Computed values

Formula; Symmetry; System; Method; Remark; Result; experimental value
columbite titanium(IV) oxide; -; uniaxial strain ∥ [010]: +1.2%; mBEEF; -; "strain energy Es 0.948 meV per atom; applied uniaxial stress (σ > 0 for tension) 2.727 GPa"; -
Co2O6Sr3; #139; -; r2SCAN+rVV10; -; average volume per atom 13.0 Å³ per atom; -
tI16-B2CO; -; at 2.5 GPa; LDA; -; average volume per atom 6.2 Å³ per atom; -
AlN2Sc; #115; at 4.5 GPa; LDA; -; average volume per atom 11.7 Å³ per atom; -
lithium rubidium sulphate (RbLiSO4); #216; -; vdW-DF2; -; average volume per atom 16.9 Å³ per atom; RbLiSO4 (P21/c): volume = 15.06 Å³/atom (diffraction)
F; R-3m; at 1 GPa; rVV10; -; lowest zone-center optical phonon frequency (negative if imaginary) 64.79 cm-1; -
AgInZr2; #47; -; PBEsol; -; E_f -0.23 eV atom⁻¹; -
AsInS4; #82; -; PET-MAD-S 1.6+D3(BJ) (machine-learned potential); -; incompressibility 24 GPa; -
CsIrSe2; #164; -; r2SCAN; -; "density 7.760 g cm⁻³; average nearest-neighbour interatomic distance 2.794 Å; lattice parameter along the a axis 3.900 Å; c 7.848 Å; average distance from the Se site to its 3 nearest neighbors 2.543 Å"; -
GeHf2PtS8; #12; -; PBEsol; without LO-TO splitting; maximum zone-center phonon frequency (no LO-TO splitting) 342 cm-1; -
Bi2PS; #166; -; PBEsol; -; lowest zone-center optical phonon frequency (negative if imaginary) 64.22 cm-1; -
palladium (Pd); -; uniaxial strain ∥ [111]: -1.6%; HSE06; -; computed band gap 0.00 eV; unstrained Pd (Fm-3m): band gap = 0 eV (a metal, no gap)
Ru2VZn; #123; -; PBEsol; -; average volume per atom 13.1 Å³ per atom; -
Ba2YLuO5; P1; -; SCAN+rVV10; doubtful: it includes the strain energy of another functional's geometry; mixing energy relative to Ba2Lu2O5 and Ba2Y2O5 in the Ima2 structure 0.127 meV per atom; -
Br2Se2Zr; #12; under biaxial strain of -3.6% in the (001) plane; HSE06+D3; -; computed band gap 2.13 eV; -
AgCu5; #123; at 10 GPa; r2SCAN; -; lowest zone-center optical phonon frequency (negative if imaginary) 91.09 cm-1; -
AgPtTi; #129; -; WC; -; density of states N(E) averaged over approximately EF ± 0.2 eV 0.456 states/eV per atom; -
Cu2LaSi3; #191; -; LDA; -; density of states N(E) averaged over approximately EF ± 0.2 eV 0.292 states/eV per atom; -
tetragonal strontium titanium trioxide; -; uniaxial strain ∥ [100]: +1%; HSE06; -; computed direct band gap 3.312 eV; unstrained SrTiO3 (I4/mcm): band gap = 3.2 eV (single crystal, 4.2 K, spectroscopic ellipsometry)
WNi2; Immm; -; AM05; -; "density of states N(E) averaged over approximately EF ± 0.2 eV 0.612 states/eV per atom; average vF 4.088 10⁵ m/s"; -
CN4Ta3V2; #156; -; PBEsol; -; "lowest zone-center optical phonon frequency (negative if imaginary) 84.34 cm-1; phonon-induced electrical resistivity parallel to the basal plane at 300 K 18.38 μΩ-cm; electron-phonon mass enhancement parameter λ 0.231; conduction-electron mean free path at 300 K 7.265 nm"; -
AsMgScY2; #123; -; r2SCAN; -; average volume per atom 30.0 Å³ per atom; -
chromium disilicide (CrSi2); #70; under biaxial strain of +1% in the (001) plane; PBEsol; -; "strain energy Es 2.370 meV per atom; average in-plane stress (σxx + σyy)/2 (tensile > 0) 3.212 GPa"; -
AgSe2Y; #164; -; PET-OMat-S+D3(BJ) (machine-learned potential); -; lowest zone-center optical phonon frequency (negative if imaginary) 53.52 cm-1; -